First-principles data

Task: estimate the AM05 result for TaMoCo<sub>3</sub>Al<sub>3</sub> (Pmm2, no. 25) (remark: doubtful: it includes the strain energy of another functional's geometry).
Answer: ΔH<sub>f</sub> -0.17 eV/atom

Q: What does PET-OMat-S+D3(BJ) (machine-learned potential) give for C<sub>16</sub>H<sub>8</sub>N<sub>2</sub> (P-1, no. 2) (at 1 GPa)?
A: The atomic volume is 9.5 Å³/atom.
As measured, C16H8N2 (P-1) at ambient pressure has a volume of 10.38 Å³/atom (103 K, diffraction).